Q: What does r2SCANh give for ScNaSSe (R3m) (on the lattice of ScAgSSe)?
A: The calculated E_g is 2.74 eV.

Q: What does AM05 give for rhombohedral perovskite LaGaO3?
A: The calculated E_g is 3.71 eV.
Experiment gives LaGaO3 (Pnma) a band gap of 4.4 eV.